We ran GGA-PBEsol on B1 CdTe (remark: doubtful) and found that its volume is 27.1 Å³/atom. As measured, CdTe (F-43m) has a volume of 34.01 Å³/atom (diffraction).

When wurtzite SiGe (-1.6% equibiaxial strain in (0001)) is calculated with r²SCAN, the mean electron effective mass is 0.26 m_e.